DFT results

## Cu3Cd3P4 [P-43m], on the lattice of Cu3Zn3P4
GGA-PBE results
density of states within about 0.2 eV of the Fermi energy: 0.423 states/eV per atom

## As1 Bi1 La1 Mn1 [I4/mmm]
vdW-DF-C09 results
remark: doubtful: it includes the strain energy of another functional's geometry
ΔH_f: -0.6 eV per atom

## Bi1 Br4 Li1, 2D slab
GGA-PBEsol results
remark: doubtful
hole conductivity effective mass (directional harmonic mean): 1.075 m_0

## Y2BiSbO7 [Imma], +3.6% shear strain between [001] and [010]
GGA-PBE results
energy relative to the unstrained structure: 5.056 meV per atom
shear stress: 3.154 GPa

## CaBe2Ge2-type SrPt2As2, -3% isotropic strain within the (001) plane
GGA-PBEsol results
lattice constant a: 4.300 Å
unit cell dimension c: 10.36 Å
mass density: 10.88 g/cm3
mean distance to the closest neighbouring atom: 2.655 Å
distance from arsenic to the closest atom in its first coordination shell: 2.465 Å
longest As bond length in the first coordination shell: 2.568 Å

## HgTe (mercuric telluride) [F-43m], +1.6% [110] uniaxial strain
Stillinger-Weber (force field) results
remark: without LO-TO splitting
ω_max(Γ): 170 cm^-1
experiment: HgTe (zinc blende, F-43m): highest zone-centre phonon 116 cm⁻¹ (film, 1.5 K, resonant Raman scattering)

## Cu1 Ru1 Ta1 Ti1 [F-43m]
GGA-PBE results
remark: without LO-TO splitting
ω_max(Γ): 216 cm^-1

## LaScO3 (lanthanum scandate) [P3m1]
GGA-PBEsol results
low-frequency dielectric constant: 24
experiment: LaScO3 (Pnma): static permittivity 30 (298 K)

## Mg1 O4 Sn3 [Pmm2], external pressure of 4.5 GPa
PBE+D3(BJ) results
average volume per atom: 16 Å3/atom

## LaZn [Pm-3m]
revPBE results
density of states within about 0.2 eV of the Fermi energy: 1.006 states/eV per atom
⟨v_F⟩: 4.386 10⁵ m/s

## Al1 Co1 Ni1 Rh1 [I-4m2]
GGA-PBE results
density of states within about 0.2 eV of the Fermi energy: 0.998 states/eV per atom
⟨v_F⟩: 2.615 10⁵ m/s
spin polarisation of the electronic states near the Fermi level: -46.65 %
maximum atom-resolved spin moment: 1.247 μ_B

## Cd1 S3 Se3 Zn5 [P3m1], sheared by +2.25% between the [1-100] and [11-20] axes
optB88-vdW results
CBM effective mass: 0.11 m_0

## Ag3 Ga2 Li3 [P-6m2]
MACE-MPA-0 (machine-learned potential) results
average volume per atom: 16 Å3/atom

## Re1 Se8 W3 [P-6m2], +1.6% [11-20] uniaxial strain
PBE+D3(BJ) results
density of states within about 0.4 eV of the Fermi energy: 0.240 states/eV per atom
spin polarisation of the electronic states near the Fermi level: 22.45 %
maximum atom-resolved spin moment: 0.416 μ_B
energy relative to the unstrained structure: 1.819 meV per atom
uniaxial stress (tension positive): 1.915 GPa

## C1 N1 Ta2 [P-6m2]
MACE-MPA-0 (machine-learned potential) results
energy relative to the Imm2 ordering with 62% unlike pairs: -28.69 meV per atom

## Fe3 Ni2 [P4/mmm], (001)-plane biaxial strain: +2.4%, cell clamped out of plane
GGA-PBE results
density of states within about 0.2 eV of the Fermi energy: 0.719 states/eV per atom
spin polarisation of the electronic states near the Fermi level: -55.19 %
maximum atom-resolved spin moment: 2.718 μ_B
energy relative to the unstrained structure: 12.93 meV per atom
mean biaxial stress (tension positive): 7.731 GPa
experiment: unstrained Fe0.6Ni0.4 (alloy, Fm-3m): ordered moment 2.44 μB (polycrystal, for Fe, 298 K, disordered, neutron scattering)

## tetrataenite (NiFe), initial space group P4/mmm
GGA-PBEsol results
ΔH_f: -0.1 eV per atom

## In1 Sb1 Se1 Te2 [Cm]
r2SCAN meta-GGA results
remark: doubtful: it includes the strain energy of another functional's geometry
ΔH_f: -0.3 eV per atom

## Sn2Si3Ge5 [I-4m2], +1.5% biaxial strain in the (100) plane
WC results
average volume per atom: 25 Å3/atom

## Cd1 S1 Se1 Zn1 [P3m1]
MACE-MPA-0 (machine-learned potential) results
average volume per atom: 25 Å3/atom

## Fe1 Ta2 Zr1 [P4/mmm]
SevenNet-l3i5 (machine-learned potential) results
average volume per atom: 18 Å3/atom

## Ge7 Si1 [Pmm2]
HSEsol results
remark: doubtful: the step to a band edge, which was taken from another method's bands, may not hold here
calculated lowest direct bandgap: 0.658 eV

## C2 Ge1 O6 [C2]
r2SCAN meta-GGA results
average volume per atom: 9 Å3/atom

## Al9 Ta2 Ti1 [Fmmm], +0.5% isotropic strain within the (001) plane
PET-OMat-S (machine-learned potential) results
remark: without LO-TO splitting
ω_max(Γ): 366 cm^-1